DFT results

TlAg3Se2 (C2/m)
functional: WC
calculated bandgap energy: 0.37 eV

FeVO4 (Cmcm)
functional: DFT (PBE)
remark: not the ground state
atomic volume: 12.4 Å3/atom
experiment: volume = 11.86 Å³/atom (diffraction)